Calculated properties

AlB5N4P2 (Cm) by rev-vdW-DF2 -> average volume per atom 12.6 Å^3/atom
hexagonal ZnS, -0.8% isotropic strain within the (0001) plane by revPBE -> E_strain 0.988 meV per atom, direction-averaged in-plane stress σip (positive for tension) -1.065 GPa
Heusler LuCu2In (Fm-3m), at 15 GPa by PBE -> average volume per atom 15.7 Å^3/atom [lab value: LuCu2In (Fm-3m) at ambient pressure: volume = 17.24 Å³/atom (diffraction)]
LiInTe2 (P3m1), +0.75% isotropic strain within the (0001) plane by PW91 -> average volume per atom 34.3 Å^3/atom
Ag2NiSn (Pmmn) by TPSS (remark: doubtful: it includes the strain energy of another functional's geometry) -> ΔHf 0.00 eV atom⁻¹
GaAlP2 (P-4m2), +2% biaxial strain in the (001) plane by GFN1-xTB (tight binding) -> E_strain 5.527 meV per atom, direction-averaged in-plane stress σip (positive for tension) 1.969 GPa
KNaCl2 (P-3m1), +1.5% isotropic strain within the (0001) plane by TASK -> hole effective mass (harmonic mean over directions) 2.095 m_0
CoFe (P-6m2), -0.5% isotropic strain within the (0001) plane by PBE -> total magnetic moment per atom 2.05 μB/atom [lab value: unstrained CoFe (Pm-3m): saturation moment per atom = 2.42 μB (ordered alloy)]